DFT results

hexagonal Zr3Nb2Si3C in P6_3/mcm | PBEsol, at 300 K with vibrations | volume at 300 K with vibrations by PBEsol: 15.81 Å³ per atom
rhombohedral RbGeI3 in R3c | r2SCAN+rVV10 | magnetic moment: 0.00 μB per atom
rhombohedral YTa3S6 in R32 | hybrid DFT (HSE06) | theoretical band gap: 0.88 eV
trigonal KPtScTe4 in P3m1 | rev-vdW-DF2 | volume: 28.9 Å³ per atom
trigonal Hg2AuSbF6 in P-31m | r2SCAN+rVV10 | density: 9.03 g/cm³ | energy above competing phases: 42 meV/atom | cohesive energy: 3.14 eV/atom | states at Fermi level: 0.07 per eV per atom
trigonal YAl2Si2 in P-3m1 | DFT (r2SCAN) | volume: 20.0 Å³ per atom; vs measured: volume = 20.06 Å³/atom (diffraction)
Pb3Bi2Se6 in R-3m | r2SCAN+rVV10 | density: 7.89 g/cm³ | energy above competing phases: 4 meV/atom | cohesive energy: 3.34 eV/atom
tetragonal SrGa4 in I4/mmm | DFT (r2SCAN) | share of sunlight that a flat surface absorbs: 38 % | plasmonic quality −ε1/ε2 at 633 nm: 0.00 | reflectance at 633 nm: 57 % | transmittance of daylight through a film 10 nm thick: 16 %
rhombohedral Na3HS in R-3c | DFT (r2SCAN) | magnetic moment: 0.00 μB per atom
cubic Sc3ZnC in Pm-3m | DFT (r2SCAN) | density: 3.88 g/cm³ | energy above competing phases: 9 meV/atom | cohesive energy: 4.75 eV/atom | states at Fermi level: 0.59 per eV per atom
double perovskite Ca2ScSbO6 | DFT (r2SCAN) | theoretical band gap: 4.60 eV
trigonal Rb3Cl2 in P-3m1 | DFT (PBE) | lowest plasma frequency of any direction: 0.04 eV | highest plasma frequency of any direction: 2.27 eV | root-mean-square Fermi velocity: 5.79 10⁵ m/s | resistivity times mean free path: 82.9 10⁻¹⁶ Ω m² | resistivity times mean free path, along the best axis: 55.3 10⁻¹⁶ Ω m² | spin polarisation of the current, negative for the minority spin: 0.0 %